DFT results

| Formula | Symmetry | Method | Volume per atom [Å³/atom] | measured |
|---|---|---|---|---|
| Sr3FeTiO7 | No. 41 | r²SCAN+U | 13 | - |
| Zr3HgO | Pm-3m | DFT (PBEsol) | 17 | - |
| Zr5Ge2Te4 | No. 166 | r²SCAN+D4 | 25 | - |
| Nd2O2Te | I4/mmm | hybrid DFT (HSE06) | 21 | volume = 20.75 Å³/atom (diffraction) |
| PbPr3Te2 | No. 71 | r²SCAN+rVV10 | 33 | - |
| Y8InSe4 | No. 87 | DFT (r2SCAN) | 28 | - |
| Pd5Si2 | No. 15 | DFT (r2SCAN) | 15 | - |
| Sr3Ag4Ga4 | No. 71 | DFT (LDA) | 22 | - |
| Sr2Ti3O8 | No. 12 | DFT (r2SCAN) | 13 | - |
| AgPbSbS3 | P21/c | r²SCAN+rVV10 | 24 | volume = 23.86 Å³/atom (diffraction) |
| Sb4SiTe7 | No. 164 | r²SCAN+D4 | 31 | - |
| Sc3AlC4 | No. 8 | DFT (r2SCAN) | 13 | - |
| TlScS2 | No. 194 | r²SCAN+rVV10 | 23 | - |
| HfSeS | No. 11 | HSE06+D3 | 23 | - |
| InGaTe3 | No. 9 | hybrid DFT (HSE06) | 35 | - |
| 1T-MoS2 | P-3m1 | r²SCAN+rVV10 | 18 | MoS2 (R3m): volume = 17.61 Å³/atom (diffraction) |
| HfTi2 | P6/mmm | DFT (r2SCAN) | 19 | - |
| ScMg2Zn | No. 139 | DFT (r2SCAN) | 20 | - |
| Li2SbF5 | No. 8 | optB86b-vdW | 14 | - |
| YMn4In4Al4 | No. 139 | DFT (r2SCAN) | 18 | - |
| Sc3N2S | No. 194 | r²SCAN+rVV10 | 13 | - |
| La2Rh5Cu5 | No. 47 | DFT (r2SCAN) | 16 | - |
| Sr2SnO4 | No. 138 | hybrid DFT (HSE06) | 15 | - |
| YBiO3 | No. 161 | r²SCAN+rVV10 | 16 | - |
| UPu6O12 | No. 148 | DFT (r2SCAN) | 15 | - |
| orthorhombic LaScO3 | Pnma | DFT (r2SCAN) | 13 | volume = 13.31 Å³/atom (diffraction) |
| Rb2PtC2 | No. 164 | hybrid DFT (HSE06) | 27 | volume = 26.08 Å³/atom (diffraction) |
| HgBeTe2 | I-42d | DFT (r2SCAN) | 28 | - |
| InAlN2 | No. 156 | DFT (r2SCAN) | 13 | - |
| CuZn2GaS4 | I-42m | r²SCANh | 19 | volume = 19.03 Å³/atom (299 K, diffraction) |
| zinc blende CdS | - | r²SCANh | 25 | volume = 24.81 Å³/atom (diffraction) |
| SrTi2Bi2O | No. 123 | DFT (PBEsol) | 22 | - |